Calculated properties

TaNbB4 (Pmmm, orthorhombic) by r²SCAN -> density 9.57 g/cm³, energy above competing phases 30 meV/atom, cohesive energy 7.25 eV/atom, states at Fermi level 0.33 per eV per atom
Pd3CdPbS2 (R-3m) by r²SCAN -> energy above competing phases 42 meV/atom, states at Fermi level 0.24 per eV per atom
Li2CaTl (Fm-3m, cubic) by r2SCAN, for the best-conducting or the mean polarisation (remark: above a zero of ε1 at 1.29 eV that is too damped to count) -> energy of the lowest plasmon for the best-conducting or the mean polarisation 10.47 eV
LuCoC (P42/mmc) by r2SCAN+rVV10 -> density 9.64 g/cm³, states at Fermi level 0.381 per eV per atom
Sr6Hg4Si (P4/mmm) by anisotropic Eliashberg theory in r2SCAN -> superconducting temperature by anisotropic Eliashberg theory in r2SCAN 0.0 K
Li4PdHg2Cd (R-3m, rhombohedral) by r²SCAN -> bulk modulus 47 GPa
2H delafossite copper indium oxide, temperature: 300 by r²SCAN -> lattice thermal conductivity in its best direction at 300 K by the Boltzmann equation in r2SCAN 38.78 W/(m K), lattice thermal conductivity in its worst direction at 300 K by the Boltzmann equation in r2SCAN 25.21 W/(m K), ratio of the best direction's lattice thermal conductivity to the worst's at 300 K by the Boltzmann equation in r2SCAN 1.54, mean lattice thermal conductivity with one isotope of each element at 300 K by the Boltzmann equation in r2SCAN 30.49 W/(m K), mean width of the phonons, as a share of their frequency, at 300 K by the Boltzmann equation in r2SCAN 1.1 %, share of the lattice thermal conductivity that is tunnelling between modes at 300 K by the Boltzmann equation in r2SCAN 1 %
Sc2PS (R-3m, rhombohedral) by r²SCAN -> phonon-limited resistivity at 300 K 15.0 μΩ cm
Cs2MgI2Cl2 (I4/mmm) by r2SCAN+rVV10 with independent particles and G0W0's gap, where absorption reaches 1 per μm -> photon energy at which absorption reaches 1 per μm 6.37 eV
RbHgGeF6 (C2/m, monoclinic) by HSE06 (remark: without LO-TO splitting) -> top optical phonon 645 cm-1
silver aluminum telluride (AgAlTe2) (P-4m2, tetragonal) by HSE06 -> theoretical band gap 1.48 eV; vs lab value: AgAlTe2 (chalcopyrite, I-42d): band gap 2.27 eV (300 K)
NiCuAl2 (Fm-3m, cubic) by r²SCAN -> net moment 0.00 μB/atom
NbOI3 (C2) by r2SCAN+rVV10 -> density 5.19 g/cm³, energy above competing phases 1 meV/atom, cohesive energy 4.00 eV/atom
ThRuSi2 (Cmcm) by PBEsol -> volume 18.3 Å³/atom
W3Se4S2 (P-6m2, hexagonal) by r²SCAN -> electrons' least distance to the next band, among the states near their edge 0.99 eV, holes' least distance to the next band, among the states near their edge 0.01 eV, mean electron mass within the layers in r2SCAN 0.30 mₑ
LiBeP (F-43m, cubic) by r2SCAN+rVV10 -> density 2.02 g/cm³, energy above competing phases 80 meV/atom, cohesive energy 3.61 eV/atom; vs lab value: LiBeP (anti-PbFCl type, P4/nmm): density 1.98 g/cm³
ScNbRhH2 (P4/nmm, tetragonal) by r²SCAN -> net moment 0.00 μB/atom
HfTi2Se2S4 (Cm, monoclinic) by r2SCAN+D4 -> energy of formation -1.53 eV/atom
LiNpO4 (R-3m, rhombohedral) by r²SCAN -> energy of formation -2.46 eV/atom
PtSi (P213) by r²SCAN -> energy of formation -0.45 eV/atom; vs lab value: PtSi (Pnma): formation enthalpy -120 kJ/mol (298.15 K)
LiSrAs (Pnma) by r2SCAN+rVV10 -> hole mass in the heaviest direction 0.97 mₑ, holes' distance to the next band at their edge 0.11 eV, electrons' least distance to the next band, among the states near their edge 0.40 eV, holes' least distance to the next band, among the states near their edge 0.04 eV, mean mass of the heavier carrier 0.49 mₑ
SrMg2Cd (Cmcm, orthorhombic) by r²SCAN -> volume 28.7 Å³/atom
Ni3ZnInS2 (R-3m, rhombohedral) by r²SCAN -> phonon-limited resistivity at 300 K 17.4 μΩ cm
CsBiO2 (C2/c, monoclinic) by vdW-DF-cx -> density 6.59 g/cm³, energy above competing phases -24 meV/atom